DFT results

LDA predicts that Nb₂O₅ [#10] (remark: doubtful: it includes the strain energy of another functional's geometry) has a structural energy difference relative to the I4/mmm form of -156.6 meV atom⁻¹.
MACE-MPA-0 (machine-learned potential) gives Ti3MoRuCo [P4mm] a K0 of 178 GPa.
PBEsol gives Ti2Pt2GeSi [R3m] (+2% biaxial strain in the (11-20) plane) a volume of 17 A^3/atom.
optB86b-vdW predicts that ordered Ta₀.₅Nb₀.₅ [#65] has a density of states N(E) averaged over approximately EF ± 0.2 eV of 1.414 states/eV per atom and an average band velocity magnitude at EF of 5.343 10⁵ m/s.
MACE-MPA-0+D3(BJ) (machine-learned potential) gives alpha-Bi₂Se₃ a volume of 28 A^3/atom. Experimentally, it has a volume of 28.38 Å³/atom (diffraction).
PET-OMAD-S (machine-learned potential) gives Ba2Hf2P3Cl3 [P-6m2] (-4.5% biaxial strain in the (0001) plane, other dimensions held) a strain energy of 27.57 meV atom⁻¹ and a half-trace of the in-plane stress tensor (compression negative) of -4.958 GPa.
SCC-DFTB (tight binding) predicts that Si [#206] (+1.5% biaxial strain in the (001) plane) has a strain energy of 5.597 meV atom⁻¹ and a half-trace of the in-plane stress tensor (compression negative) of 3.154 GPa.
rev-vdW-DF2 gives ordered W₀.₇₅Mo₀.₂₅Se₁.₂₅Te₀.₇₅ [#156] a volume of 22 A^3/atom.
PBE predicts that beta-Y2Si2O7 [C2/m] (+1.6% biaxial strain in the (100) plane, other dimensions held) has an electron effective mass of 0.51 m_e.
PBEsol predicts that AlScY₂O₆ [#123] (on the lattice of La2ScAlO6) (remark: doubtful) has a hole conductivity effective mass (directional harmonic mean) of 1.044 m_e.
PBEsol predicts that CoCu2Al [R-3m] has a crystal density of 7.376 g/cm3, a ⟨dNN⟩ of 2.533 Å, a lattice parameter a of 2.591 Å, a lattice parameter c of 24.74 Å and an average distance from the Co site to its 12 nearest neighbors of 2.555 Å.
LDA gives Sn₂HgPb₂Te₅ [#99] a density of states N(E) averaged over approximately EF ± 0.2 eV of 0.314 states/eV per atom.
PET-OMat-S+D3(BJ) (machine-learned potential) gives ordered W₀.₅Mo₀.₅Se₀.₂₅S₁.₇₅ [#8] an E_f of -0.9 eV atom⁻¹.
LDA predicts that Cs2Sn2Cl3Br3 [P-4m2] (+3.6% uniaxial strain along [100]) has a strain energy of 5.773 meV atom⁻¹ and a σ_uniaxial (tensile > 0) of 1.598 GPa.
LDA gives Nb3V3As2 [R32] (+1.6% uniaxial strain along [11-20]) (remark: doubtful) a density of states N(E) averaged over approximately EF ± 0.2 eV of 0.538 states/eV per atom.
r2SCAN gives Co2SiGe [P4/mmm] (-1% uniaxial strain along [110]) a magnetic moment per atom of 0.5 μ_B/atom.
PET-OMat-S (machine-learned potential) gives hcp Zn (remark: doubtful: it relaxed to a cell whose proportions differ from the given one's by over 8%) a K0 of 64 GPa. Experiment gives it a bulk modulus of 72 GPa (293 K).
PBE gives ordered Hf₀.₅Zr₀.₅GeO₄ [#82] (+2% biaxial strain in the (100) plane) a volume of 11 A^3/atom.
TPSS gives a free-standing 2D crystal of La₂GeBr₂ (+0.8% biaxial strain in its plane) a computed band gap Eg of 0.5 eV.
PBE0 predicts that Al₂BiScO₆ [#146] (-1.6% uniaxial strain along [0001]) (remark: doubtful: the step to a band edge, which was taken from another method's bands, may not hold here) has a computed minimum direct band gap of 5.006 eV.
AM05 predicts that PbSi₆C₄Ge₃ [#160] (on the lattice of SnSi6C4Ge3) has a density of states N(E) averaged over approximately EF ± 0.4 eV of 0.244 states/eV per atom.
PET-OMat-S (machine-learned potential) gives Ni₂Rh [#164] a C44 of 96.63 GPa, a Poisson's ratio νH in the Hill approximation of 0.283, a longitudinal sound velocity vl (polycrystalline) of 5.930 km s⁻¹, a polycrystalline transverse sound velocity of 3.263 km s⁻¹ and a Debye temperature ΘD from the average sound velocity of 471.4 K.
r2SCAN predicts that Ni₃CoGeSi₃ [#6] (+2% biaxial strain in the (010) plane) has a lattice parameter a of 5.261 Å, a unit-cell edge length b of 3.184 Å, a lattice parameter c of 5.833 Å, a crystal density of 6.660 g/cm3, a ⟨dNN⟩ of 2.279 Å and a shortest bond length from Ge to its first coordination sphere of 2.340 Å.
PBE predicts that Zr₄CN [#13] has an average distance from the Zr site to its 3 nearest neighbors of 2.287 Å.
PBEsol predicts that Ge2ZnO3 [C2/m] has a volume of 14 A^3/atom.
EAM (force field) predicts that CuNiCo [#44] (+3% biaxial strain in the (100) plane) has a strain energy of 17.38 meV atom⁻¹ and a half-trace of the in-plane stress tensor (compression negative) of 7.505 GPa.
PBE gives ordered Si₀.₅Ge₀.₅O₂ [#65] a computed minimum direct band gap of 2.466 eV.
rev-vdW-DF2 gives PbCdO₂ [#99] (at 6 GPa) a lattice parameter a of 4.212 Å, a lattice parameter c of 3.494 Å, a crystal density of 9.420 g/cm3, a ⟨dNN⟩ of 2.256 Å, a shortest bond length from Cd to its first coordination sphere of 2.209 Å and a maximum distance from Cd to its first-shell neighbors of 2.209 Å.
MACE-MPA-0 (machine-learned potential) gives Fe₃Mn₃HfSiGe₅ [#3] (-0.8% biaxial strain in the (100) plane) a strain energy of 1.609 meV atom⁻¹ and a half-trace of the in-plane stress tensor (compression negative) of -2.386 GPa.
PBEsol gives ordered Hf₀.₅Zr₀.₅O₂ [#7] (remark: doubtful) an electron effective mass of 1.89 m_e.
LDA predicts that Hf₂SrPbO₆ [#38] has a crystal density of 9.131 g/cm3, a ⟨dNN⟩ of 2.110 Å, a lattice parameter a of 8.137 Å, a unit-cell edge length b of 5.744 Å, a lattice parameter c of 5.819 Å and an average distance from the Pb site to its 12 nearest neighbors of 2.925 Å.
PBEsol gives SnBaO₃ [#194] a crystal density of 6.931 g/cm3, a ⟨dNN⟩ of 2.211 Å, a lattice parameter a of 5.885 Å, a lattice parameter c of 14.57 Å and an average distance from the Sn site to its 6 nearest neighbors of 2.063 Å. As measured, SnBaO3 (Pm-3m) has a density of 7.24 g/cm³.